Computed values

compound	symmetry	case	experiment	theory	remark	result
cubic antiperovskite Mg3NSb	-	biaxial ε∥ = -0.8%, (001) plane	Mg3NSb (Pm-3m): smallest direct gap 1.3 eV (film, 295 K, optical absorption onset)	DFT (r2SCAN)	-	computed band gap 1.2 eV
Sc4BiSb3S4	I4mm, No. 107	-	-	vdW-DF-C09	-	density of states within about 0.4 eV of the Fermi level 0.433 states/eV per atom
PtAl5	P-3m1	-	-	HSE12s	-	density of states within about 0.2 eV of the Fermi level 0.285 states/eV per atom
LiSeSbS	Pm, No. 6	-	-	PET-OMAD-S (machine-learned potential)	-	formation energy -0.7 eV per atom
Heusler FeCo2Ga	-	-	saturation moment per atom 1.292 μB	WC	-	magnetic moment 1.3 μB per atom
La2CoRh2Ni	C2/m, No. 12	-	-	MACE-MPA-0 (machine-learned potential)	-	lowest optical phonon at the zone centre (negative if imaginary) 72.36 cm⁻¹
ordered CdS0.4Se0.6	R3m, No. 160	-	-	r2SCAN+D4	-	computed smallest direct gap 1.054 eV
RbCdTlCl6	P312, No. 149	-	-	rev-vdW-DF2	-	volume 31 Å³ per atom
ordered SrBr0.5Cl0.5I	Cm, No. 8	-	-	r2SCAN+rVV10	doubtful: the cell and its end members may not have kept one structure	energy of mixing from SrBrI and SrClI in the C2/m structure 19.08 meV/atom
Mg2Pb2SnS5	R3m, No. 160	under 1 GPa	-	PET-MAD-S 1.6 (machine-learned potential)	-	volume 22 Å³ per atom
V2AlC MAX phase	P63/mmc	-3% uniaxial strain along [11-20]	-	PBEsol+DMFT	-	largest lasting moment of a d shell in the paramagnet 0.126 μB; largest instantaneous moment of a d shell 1.783 μB; mass enhancement of the quasiparticles 1.211
Rh2CdAu3Zn6	I4mm	-	-	vdW-DF-C09	doubtful: it includes the strain energy of another functional's geometry	formation energy -0.3 eV per atom
Sr2Ca2AsS2Cl	Imm2	-	-	DFT (r2SCAN)	without LO-TO splitting	highest zone-center phonon 235 cm⁻¹
Ag2Ga2TeS3	C2	-	-	DFT (r2SCAN)	-	lattice constant a 12.12 Å; lattice constant b 5.798 Å; lattice constant c 6.044 Å; density 5.104 g/cm³; mean distance to the nearest neighbour 2.399 Å; β of the conventional cell 117.5 °
CSi3	P-3m1	-	-	vdW-DF-C09	-	density of states within about 0.2 eV of the Fermi level 0.208 states/eV per atom
SrTaNO2	P4mm	-	-	DFT (PBEsol)	-	volume 13 Å³ per atom
Mo3Ge	P4/mmm, No. 123	-	-	hybrid DFT (HSE06)	-	density of states within about 0.2 eV of the Fermi level 0.674 states/eV per atom; mean Fermi velocity 5.026 10⁵ m/s
AlB2-type titanium diboride	-	-2.25% uniaxial strain parallel to [11-20]	-	DFT (PBEsol)	without LO-TO splitting	highest zone-center phonon 967 cm⁻¹
Ni4Au	R-3m	at 2 GPa	-	DFT (LDA)	-	magnetic moment 0.4 μB per atom
MgCd4ZnTe6	P3m1, No. 156	-	-	TASK	-	electron effective mass 0.17 electron masses
LaRu	P6_3/mmc, No. 194	-	-	MACE-MPA-0 (machine-learned potential)	-	bulk modulus 79 GPa
RbNaAuAs	Ama2, No. 40	-	-	DFT (r2SCAN)	-	lowest optical phonon at the zone centre (negative if imaginary) 40.71 cm⁻¹; mean electronic relative permittivity 7.367; long-wavelength refractive index (mean over directions) 2.714
ordered Rb0.5K0.5O	C2/c, No. 15	+2.25% uniaxial strain parallel to [001]	-	PET-MAD-S 1.6+D3(BJ) (machine-learned potential)	-	volume 20 Å³ per atom
φ-AgIn2	-	-	band gap 0 eV (C16, a metal, no gap)	hybrid DFT (HSE06)	-	computed band gap 0.0 eV